Computed values

We ran GW (G0W0 from PBEsol) on Sc3In2GaN6 (R3) and found that its calculated energy band gap is 2.22 eV.
When chalcopyrite CdGeAs₂ (#122) is calculated with HSE06 hybrid DFT, the calculated energy band gap is 0.46 eV. In the lab, CdGeAs2 (I-42d) shows a band gap of 0.57 eV.
We ran r²SCAN+rVV10 on a sheet of Nb2SSe3 and found that its calculated energy band gap is 0.00 eV.
We ran HSE06 hybrid DFT on an atomically thin sheet of monoclinic AgInI₄ (#10) (1 layer) and found that its calculated energy band gap is 1.65 eV.
We ran HSE06 hybrid DFT on Mg4CdO5 (Immm) and found that its calculated energy band gap is 3.91 eV.
When the (010) surface of Sr2HfO4 (Pbam) (5.2 Å film) is calculated with GGA-PBE, the calculated energy band gap is 2.41 eV.
When a (101̄0) slab of hexagonal LiBaBi (#189) (21.8 Å film) is calculated with GGA-PBEsol, the calculated energy band gap is 0.42 eV.
We ran PBE0@PBE on cubic SrHF (#216) and found that its calculated energy band gap is 6.60 eV.
When a (010) slab of monoclinic ordered In₀.₇₅Ga₀.₂₅As (#8) (10.6 Å film) is calculated with vdW-DF-cx, the calculated energy band gap is 0.84 eV. As measured, bulk In0.75Ga0.25As (alloy, F-43m) has a band gap of 0.57 eV (12 K, band-to-band photoluminescence peak).
We ran HSE06@PBE on a (010) slab of orthorhombic PbSnS₂ (#38) (10.3 Å film) and found that its calculated energy band gap is 1.53 eV. Experimentally, bulk PbSnS2 (Pnma) has an optical gap of 1.05 eV.
We ran LAK on a (100) slab of monoclinic Ru₂Sb₂TeS (#4) (11.9 Å film) (remark: doubtful: so small a gap may close between the k-points) and found that its calculated energy band gap is 0.09 eV.
We ran GGA-PBEsol on monoclinic GaAlO₃ (#8) and found that its calculated energy band gap is 2.74 eV. Experiment gives GaAlO3 (alloy, R-3c) a band gap of 6.45 eV (film, XPS energy-loss onset).
We ran GGA-PBEsol on a (100) slab of layered perovskite KLaTiO₄ (3.8 Å film) and found that its calculated energy band gap is 3.67 eV. Experiment gives bulk KLaTiO4 (P4/nmm) a band gap of 4.09 eV (powder).
When an atomically thin sheet of monoclinic ordered Hf₀.₅Zr₀.₅S₂ (#10) (3 layers) is calculated with PBE0+D3(BJ), the calculated energy band gap is 2.46 eV.
We ran DFT-LDA on an atomically thin sheet of monoclinic AlCl₃ (#12) (1 layer) and found that its calculated energy band gap is 5.37 eV.
We ran r2SCAN meta-GGA on anhydrite II (CaSO₄) and found that its calculated energy band gap is 6.92 eV.